First-principles data

With r2SCAN meta-GGA, we obtain for Au4Br2ClN3 (C2) (+3% uniaxial strain along [100], other dimensions held) an energy difference ΔE with respect to the unstrained lattice of 3.684 meV atom⁻¹ and a uniaxial stress (+ tensile, − compressive) of 2.103 GPa. With rev-vdW-DF2, we obtain for H2NiO2 (P-3m1) (started as C2/m) a bulk modulus B_0 of 65 GPa. Experiment gives H2NiO2 (P-3m1) a bulk modulus of 88 GPa. Calculations on TaNbS5 (Pmn21) with PBE0@PBE yield a theoretical bandgap of 2.61 eV. Calculations on sodium lithium chromium oxide (NaLiCrO4) (Cmcm) with HSE06 hybrid DFT yield a theoretical lowest direct bandgap of 4.030 eV. With GFN1-xTB (tight binding), we obtain for C4MoSi3 (P3m1) (+4.5% shear strain between [11-20] and [1-100]) a near-Fermi-level density of states (DOS, window half-width ≈ 0.2 eV) of 0.401 states/eV per atom, an energy difference ΔE with respect to the unstrained lattice of 6.430 meV atom⁻¹ and a shear stress of 4.038 GPa. With DFT (PBEsol), we obtain for ordered Sn0.375Si0.125Ge0.5 (Cm) a near-Fermi-level density of states (DOS, window half-width ≈ 0.2 eV) of 0.116 states/eV per atom. With GFN1-xTB (tight binding), we obtain for GeO8Ti3 (Pmmm) a V/N of 9.3 Å³/atom. Calculations on TaNbW2S8 (Pmm2) (+4.5% biaxial strain in the (010) plane) with PBE+D3(BJ) yield an energy difference ΔE with respect to the unstrained lattice of 56.75 meV atom⁻¹ and an avg. in-plane stress (+ = tension) of 10.49 GPa. Calculations on a sheet of MgSn3O4 with r2SCAN meta-GGA yield a cell length a of 3.887 angstrom, a lattice constant b of 7.493 angstrom, a mean nearest-neighbour distance of 2.088 angstrom and a distance between the outermost atomic planes of 2.364 angstrom. With HSE03, we obtain for manganese oxide (Mn2O3) (R-3c) (spins ferromagnetic) (remark: doubtful: a missing or small moment may come from starting with too little spin, or none) a theoretical bandgap of 0.00 eV. Experiment gives Mn2O3 (ζ, perovskite, P-1) a band gap of 0.45 eV (direct). With r2SCAN meta-GGA, we obtain for intermetallic MnAu2 (I4/mmm) (at 10 GPa) a near-Fermi-level density of states (DOS, window half-width ≈ 0.2 eV) of 0.262 states/eV per atom, a mean magnitude of the group velocity on the Fermi surface of 9.692 10⁵ m/s, a near-E_F spin polarization of 2.81 % and a highest spin magnetic moment among all atomic sites of 3.938 μB. When MnAu2 (tetragonal, I4/mmm) at ambient pressure is measured, the ordered moment is 3.04 μB (for Mn, 290 K). With DFT (PBE), we obtain for WMoS2Se2 (Pm) (+3% uniaxial strain along [100]) a theoretical lowest direct bandgap of 1.521 eV. In experiments on WMoS2Se2 (alloy, P63/mmc), the optical gap is 1.74 eV (nanostructure, UV-Vis absorbance).